{"compound": "Al3Au", "space_group": "Pm-3m", "method": "PBEsol", "lowest optical phonon frequency at Γ (imaginary shown as negative) [cm^-1]": 71.31}
{"compound": "orthorhombic BaTiO3", "method": "GW (G₀W₀@PBE)", "theoretical energy band gap [eV]": 3.9, "measured": "BaTiO3 (tetragonal, P4mm): band gap = 3.2 eV (approximate)"}
{"compound": "CdZn5O6", "space_group": "P3m1, No. 156", "system": "keeping the MgZn5O6 lattice", "method": "HSEsol", "theoretical energy band gap [eV]": 1.6}
{"compound": "Ru4Ir3", "space_group": "P3m1, No. 156", "system": "uniaxially strained by +0.75% along [11-20]", "method": "PBEsol", "a [Å]": 2.708, "cell parameter along the c axis [Å]": 30.07, "density ρ [g cm⁻³]": 16.98, "avg. NN distance r_NN [Å]": 2.633, "shortest Ir nearest-neighbour distance [Å]": 2.640, "d_max from Ir to its first coordination shell [Å]": 2.728}
{"compound": "Ag4In7Sb", "space_group": "R3m", "method": "PBE", "mean atomic volume [Å3/atom]": 26}
{"compound": "ScAl5N6", "space_group": "R3", "method": "r²SCAN", "theoretical energy band gap [eV]": 4.4}
{"compound": "ZrNbN2", "space_group": "P4/mmm, No. 123", "system": "-0.5% equibiaxial strain in (001)", "method": "PBE", "mean atomic volume [Å3/atom]": 11}
{"compound": "B2NP", "space_group": "P3m1, No. 156", "method": "GFN1-xTB (tight binding)", "mean atomic volume [Å3/atom]": 11}
{"compound": "ordered Sn3P0.5As1.5", "space_group": "R-3m, No. 166", "system": "under 2 GPa pressure", "method": "r²SCAN", "mean atomic volume [Å3/atom]": 29}
{"compound": "8H-ZnS", "system": "-0.5% equibiaxial strain in (10-10)", "method": "PET-MAD-S 1.6 (machine-learned potential)", "mean atomic volume [Å3/atom]": 19, "measured": "unstrained ZnS (8-layer polytype, P63mc): volume = 19.71 Å³/atom (diffraction)"}
{"compound": "RbCdBr3", "space_group": "P63/mmc", "method": "PBEsol", "remark": "without LO-TO splitting", "ω_max(Γ) [cm^-1]": 186}
{"compound": "GdPt2", "space_group": "Fd-3m", "method": "PET-OMat-S (machine-learned potential)", "mean atomic volume [Å3/atom]": 19, "measured": "volume = 18.54 Å³/atom (diffraction)"}
{"compound": "YGa2N3", "space_group": "P-3m1, No. 164", "method": "PBE", "arithmetic mean of the Voigt and Reuss shear moduli [GPa]": 71.56, "Young's modulus E in the Hill approximation [GPa]": 189.1, "elastic modulus C11 [GPa]": 320.8, "elastic modulus C12 [GPa]": 124.0, "elastic modulus C13 [GPa]": 81.88}
{"compound": "GeSi5", "space_group": "I-4m2", "system": "-0.75% biaxial strain in the (001) plane", "method": "Tersoff (force field)", "lowest optical phonon frequency at Γ (imaginary shown as negative) [cm^-1]": 167.6}
{"compound": "ZnHfO3", "space_group": "R3c, No. 161", "method": "PBE0@PBE", "theoretical direct gap E_g,dir [eV]": 5.903}
{"compound": "BaLaAlO4", "space_group": "I4mm, No. 107", "method": "PBEsol", "lowest optical phonon frequency at Γ (imaginary shown as negative) [cm^-1]": 102.9, "average ε_∞": 4.608, "mean long-wavelength refractive index": 2.147, "double refraction (n_e − n_o)": 0.027}
{"compound": "half-Heusler NiMnSb", "method": "LDA", "magnetic moment per atom [μ_B/atom]": 1.3, "measured": "saturation moment per atom = 1.3 μB (half-Heusler, approximate value)"}
{"compound": "VTaO4", "space_group": "Cmmm, No. 65", "system": "under 10 GPa pressure", "method": "PW91", "magnetic moment per atom [μ_B/atom]": 0.3}
{"compound": "ordered MgSe0.25Te0.75", "space_group": "P3m1, No. 156", "system": "-0.75% equibiaxial strain in (0001)", "method": "PBE", "remark": "without LO-TO splitting", "ω_max(Γ) [cm^-1]": 296}
{"compound": "TiTaVN3", "space_group": "Imm2", "method": "PBEsol", "formation energy [eV atom⁻¹]": -1.4}
{"compound": "VSe", "space_group": "Cmcm", "system": "+1.5% shear strain between [010] and [001]", "method": "PBEsol", "theoretical energy band gap [eV]": 0.2}
{"compound": "Mn3Fe3GaGe", "space_group": "P4mm, No. 99", "method": "WC", "magnetic moment per atom [μ_B/atom]": 1.5}
{"compound": "Ag3Cu3Sn2", "space_group": "Pmm2, No. 25", "method": "PBE+SOC", "remark": "doubtful: it includes the strain energy of another functional's geometry", "formation energy [eV atom⁻¹]": 0.1}
{"compound": "CoZnSiO4", "space_group": "Imma, No. 74", "system": "-2% equibiaxial strain in (100)", "method": "PBEsol", "a [Å]": 5.705, "lattice constant b [Å]": 5.644, "cell parameter along the c axis [Å]": 8.246, "density ρ [g cm⁻³]": 5.413, "avg. NN distance r_NN [Å]": 1.840, "shortest Co nearest-neighbour distance [Å]": 1.920}
{"compound": "Y3Si6N11", "space_group": "P4bm, No. 100", "method": "PBEsol", "a [Å]": 9.889, "cell parameter along the c axis [Å]": 4.847, "density ρ [g cm⁻³]": 4.128, "avg. NN distance r_NN [Å]": 1.813, "shortest Si nearest-neighbour distance [Å]": 1.678, "d_max from Si to its first coordination shell [Å]": 1.753}
{"compound": "Hg4SSeTe2", "space_group": "R3m, No. 160", "method": "Stillinger-Weber (force field)", "lowest optical phonon frequency at Γ (imaginary shown as negative) [cm^-1]": 28.40}
{"compound": "Mg2PBr", "space_group": "R3m, No. 160", "system": "-1% equibiaxial strain in (11-20)", "method": "GW (G₀W₀@PBE)", "theoretical direct gap E_g,dir [eV]": 1.303}
{"compound": "GaP", "space_group": "R-3m, No. 166", "method": "GFN1-xTB (tight binding)", "mean atomic volume [Å3/atom]": 24, "measured": "GaP (F-43m): volume = 20.24 Å³/atom (diffraction)"}
{"compound": "tetragonal WO3", "space_group": "P4/nmm, No. 129", "system": "+0.8% equibiaxial strain in (001)", "method": "r²SCAN", "E_strained − E_unstrained [meV/atom]": 2.502, "⟨σ_∥⟩ (tension positive) [GPa]": 3.806}
{"compound": "Ba2FeNbO6", "space_group": "I4/mmm, No. 139", "method": "PBEsol", "density ρ [g cm⁻³]": 6.533, "avg. NN distance r_NN [Å]": 2.173}
{"compound": "Zn3Sb2", "space_group": "Pn-3m, No. 224", "system": "under 1.5 GPa pressure", "method": "r²SCAN", "a [Å]": 6.224, "density ρ [g cm⁻³]": 6.055, "avg. NN distance r_NN [Å]": 2.695, "shortest Sb nearest-neighbour distance [Å]": 2.695, "d_max from Sb to its first coordination shell [Å]": 2.695, "volume change [%]": -2.638, "measured": "Zn3Sb2 (orthorhombic) at ambient pressure: density = 6.33 g/cm³"}
{"compound": "rock-salt RbI", "space_group": "Fm-3m", "method": "PBEsol", "formation energy [eV atom⁻¹]": -1.7, "measured": "formation enthalpy = -328.4 kJ/mol (298 K)"}